Computed values

Calculations on Ir2MoTa (No. 65) with r²SCAN yield a density of states within about 0.2 eV of the Fermi energy of 0.705 states/eV per atom and a mean carrier speed at the Fermi energy of 5.449 10⁵ m/s.
Calculations on NaBeAs (P63/mmc) with PBEsol yield a V/N of 18.6 Å³ per atom. When it is measured, the volume is 18.85 Å³/atom (diffraction).
Calculations on SSeSn2Te2 (No. 156) with r²SCAN+rVV10 (remark: without LO-TO splitting) yield a highest-frequency Γ mode without LO–TO splitting of 284 cm^-1.
Calculations on Cs2CdO2 (I4/mmm) with TM yield a hole eff. mass (directional harmonic avg.) of 1.980 m₀.
With HSE06, we obtain for Ag3I4Li (No. 121) a calculated energy band gap of 3.09 eV.
Calculations on InMgZn (No. 189) with HSE06 yield an enthalpy of formation of -0.06 eV per atom.
With PBEsol, we obtain for magnesium boron nitride (No. 123) a bulk modulus B0 of 119 GPa.
With PET-OMAD-S (machine-learned potential), we obtain for Cd2MgS3 (No. 119) a bulk modulus B0 of 58 GPa.
Calculations on chi-Co3W with PET-OMat-S (machine-learned potential) yield a V/N of 11.5 Å³ per atom. Experimentally, it has a volume of 11.69 Å³/atom (diffraction).
Calculations on Pb3S4SeSn2 (No. 160) with optB88-vdW yield a V/N of 26.6 Å³ per atom.
With rVV10, we obtain for 1T-tin diselenide a V/N of 27.2 Å³ per atom. Experiment gives it a volume of 25.73 Å³/atom (diffraction).
Calculations on C6Nb5Zr (No. 123) with HSE06 yield a calculated energy band gap of 0.00 eV.
Calculations on N6Zn (No. 14) ((001) plane strained biaxially by +1%) with r²SCAN+D3(BJ) yield a d_max from Zn to its first coordination shell of 2.033 Å and a strain component in the direction normal to (001) of -1.028 %.
With r²SCAN, we obtain for AlAs7Ga7Sb (No. 160) an enthalpy of formation of -0.43 eV per atom.
Calculations on Na2LaYSe4 (P2/m) with r²SCAN+D3(BJ) (remark: doubtful) yield an average electron effective mass of 0.56 m₀.
With PBEsol, we obtain for PbSi2 (No. 10) (at the lattice parameters of SnSi2) a density of states within about 0.4 eV of the Fermi energy of 0.197 states/eV per atom.
With r²SCAN, we obtain for AgNiZn2 (No. 123) a density of 9.128 g/cm^3, a mean nearest-neighbor separation of 2.634 Å, a unit-cell parameter a of 3.919 Å, a c lattice constant of 3.522 Å and an avg. NN distance at the Ag site (8 neighbors) of 2.634 Å.
With rev-vdW-DF2, we obtain for MoPtRuW (No. 40) (remark: doubtful: it includes the strain energy of another functional's geometry) an enthalpy of formation of -0.01 eV per atom.
With HSE06, we obtain for Ge2SiSn (No. 156) ((0001) plane strained biaxially by +2%) a calculated energy band gap of 0.00 eV.
Calculations on BaMo2O8Sr (No. 119) with LDA+U yield a total (electronic + ionic) dielectric constant of 7.4. As measured, BaMo2O8Sr (alloy, I41/a) has a static permittivity of 10.58 (95% dense, 295 K, dielectric measurement at 5 MHz).
With rVV10, we obtain for BiSbSeTe2 (No. 10) (+1.5% strain along the [010] axis, no transverse cell relaxation) a lowest q = 0 optical phonon frequency ν_opt (minus sign if imaginary) of 37.55 cm^-1.
With r²SCAN, we obtain for Hf2V2W3 (R-3m) a V/N of 16.5 Å³ per atom.
With AM05, we obtain for Ba3ZnO (Pm-3m) a density of states within about 0.2 eV of the Fermi energy of 1.018 states/eV per atom.
With PBEsol, we obtain for Ga2Al5As7 (R3m) an enthalpy of formation of -0.40 eV per atom.
With SevenNet-l3i5 (machine-learned potential), we obtain for BaIrSiO6 (P312) (+2% uniaxial strain along [11-20], other dimensions held) a lowest q = 0 optical phonon frequency ν_opt (minus sign if imaginary) of 80.25 cm^-1.
With HSE06, we obtain for BiCuSrTe3 (No. 11) (at the lattice parameters of BaCuBiTe3) a calculated energy band gap of 1.22 eV.
Calculations on MgSc4Zr (No. 123) with MACE-MPA-0 (machine-learned potential) yield a V/N of 24.0 Å³ per atom.
Calculations on Cu2GaTi (No. 225) with PBEsol yield a density of states within about 0.2 eV of the Fermi energy of 0.409 states/eV per atom, a mean carrier speed at the Fermi energy of 5.050 10⁵ m/s, an isotropically averaged Drude plasma energy of 4.742 eV and a ρ × λ (directional average) of 11.42 10⁻¹⁶ Ω m².
Calculations on Pd2P4S5O7 (P1) with PBEsol yield a V/N of 16.2 Å³ per atom.
Calculations on As2In4NP (No. 160) (+1% uniaxial deformation along [1-100]) with GFN1-xTB (tight binding) yield an energy relative to the unstrained structure of 0.366 meV/atom and a tension-positive uniaxial stress of 0.498 GPa.
Calculations on Ag3SbTe4 (I-42m) with HSE06 yield an enthalpy of formation of -0.12 eV per atom.
With AM05, we obtain for manganese hexafluorotitanate (No. 225) a maximum local spin moment of 4.538 Bohr magnetons.